Calculated properties

compound, space group, case, method, E_form [eV per atom], measured
RbAuCd4As2, "R-3m, rhombohedral", -, r2SCAN meta-GGA, -0.3, -
LiTl2InF6, Fm-3m, -, HSE06 hybrid DFT, -2.4, -
KIr2Te2, "I4/mmm, tetragonal", nonmagnetic calculation, r2SCAN+rVV10, -0.2, -
L12 Zr3In, -, -, GGA-PBE, -0.3, -
LuTiNbO6, "P1, triclinic", -, HSE06 hybrid DFT, -3.1, -
KNa2NiGe3, "Cmcm, orthorhombic", -, r2SCAN+rVV10, -0.2, -
Ta2ReTe2, I4/mmm, -, r2SCAN+rVV10, -0.1, -
Zr2Ag2Al, "I4/mmm, tetragonal", -, r2SCAN meta-GGA, -0.2, -
TaWO5(ClO2), "P-1, triclinic", -, r2SCAN+rVV10, -1.9, -
AlPBr5Cl3, R3, -, r2SCAN+D4, -0.9, -
PbBe2(PO4)2, P21/c, -, r2SCAN+rVV10, -2.6, -
Nb5Bi2, "I4/mmm, tetragonal", -, r2SCAN meta-GGA, 0.0, -
LiMgAgSn, "F-43m, cubic", -, r2SCAN meta-GGA, -0.2, -
BeF2, "P63mc, hexagonal", -, r2SCAN+rVV10, -3.5, "BeF2 (phase not stated): formation enthalpy -1027 kJ/mol, or -3.548 eV/atom (298 K)"
Cd3I4Cl2, Pmmn, -, r2SCAN+rVV10, -0.9, -
ThRuC2, "Amm2, orthorhombic", -, r2SCAN meta-GGA, -0.3, -
BaSeS3, R3m, -, r2SCAN meta-GGA, -1.0, -
Te, "I4/mmm, tetragonal", -, r2SCAN+rVV10, 0.1, "Te (amorphous): formation enthalpy 2.7 kcal/mol (298 K, relative to crystalline Te)"
NaAuSc2O4, "P-3m1, trigonal", -, r2SCAN+rVV10, -2.8, -
InPb, "R-3m, rhombohedral", -, r2SCAN meta-GGA, 0.0, "InPb (alloy, Fm-3m): formation enthalpy 2.594 kJ/mol (315 K, liquid tin solution calorimetry)"
LaN2, "I4/mmm, tetragonal", -, r2SCAN meta-GGA, -1.0, -
calcite CaCO3, R-3c, -, r2SCAN meta-GGA, -2.4, "formation enthalpy -1206.9 kJ/mol (limestone (calcite), 298.15 K)"
TaIO2F4, "C2, monoclinic", -, r2SCAN+D4, -2.4, -
NbO2Br, "Cm, monoclinic", -, r2SCAN+rVV10, -2.2, -